DFT results

MACE-MPA-0 (machine-learned potential) predicts that trigonal Sc2TiO3 [P-3m1] has a lowest optical phonon at the zone centre (negative if imaginary) of 133.1 cm⁻¹.
DFT (PBEsol) gives rutile tungsten(IV) oxide [P4_2/mnm] a volume of 10.9 Å³/atom. Measurements on WO2 (P21/c) find a volume of 11.09 Å³/atom (diffraction).
GLLB-SC gives tetragonal CdB2O4 (cadmium metaborate) [I4/m] (-1.2% uniaxial strain along [001]) a hole mass (harmonic mean over directions) of 1.569 m_e.
DFT (PBEsol) predicts that elemental bismuth-IV (-1.5% biaxial strain in the (010) plane) has a calculated band gap of 0.00 eV. Measurements on Bi (phase not stated) find a band gap of 0.8 eV (monolayer, planar honeycomb bonded to SiC(0001), topologically nontrivial gap).
r2SCAN meta-GGA gives orthorhombic Co2Ni3Si10 [Immm] a density of states within about 0.4 eV of the Fermi level of 0.149 states/eV per atom.
DFT (PBEsol) predicts that monoclinic Ca3Ga4Pb2 [C2/m] has a density of 6.213 g/cm³, a mean distance to the nearest neighbour of 2.806 Å, a lattice constant a of 11.56 Å, a lattice constant b of 4.564 Å, a lattice constant c of 8.760 Å and a β of the conventional cell of 109.8 °.
DFT (PBEsol) gives tetragonal LaAsS4 [I4_1/a] a volume of 22.8 Å³/atom.
vdW-DF3-opt1 predicts that tetragonal Y2Pd5Si2 [P4/mmm] has a calculated band gap of 0.00 eV.
DFT (PBEsol) predicts that orthorhombic Mg3PdAu5Zn3 [Imm2] (+1% uniaxial strain along [100]) has a density of states within about 0.4 eV of the Fermi level of 0.261 states/eV per atom, an energy relative to the unstrained cell of 0.515 meV/atom and a uniaxial stress, positive in tension of 0.541 GPa.
PET-OMat-S (machine-learned potential) gives Ta7In [Cmmm] (remark: without LO-TO splitting) a highest zone-center phonon of 177 cm-1.
MACE-MPA-0 (machine-learned potential) predicts that orthorhombic NbPd3Pt5 [Imm2] has a bulk modulus of 231 GPa.
r²SCAN-L predicts that Nb6FeBi2 [P-62m] has a density of states within about 0.2 eV of the Fermi level of 0.802 states/eV per atom.
PBEsol+DMFT gives rhombohedral MgVBr6 [R-3] (+3% biaxial strain in the (0001) plane) a calculated band gap of 0.00 eV.
DFT-LDA gives monoclinic TaPCl [Cm] (+2% biaxial strain in the (001) plane, other dimensions held) a density of states within about 0.2 eV of the Fermi level of 0.283 states/eV per atom.
MS1 gives orthorhombic W2Co3Ag3 [Amm2] (at 5 GPa) a volume of 13.7 Å³/atom.
r2SCAN meta-GGA gives W2MoCo3 [Pmm2] (+1.2% biaxial strain in the (010) plane) a lattice constant a of 2.703 Å, a lattice constant b of 3.476 Å, a lattice constant c of 8.338 Å, a density of 13.57 g/cm³, a mean distance to the nearest neighbour of 2.550 Å and a shortest distance from Mo to its first shell of neighbours of 2.608 Å.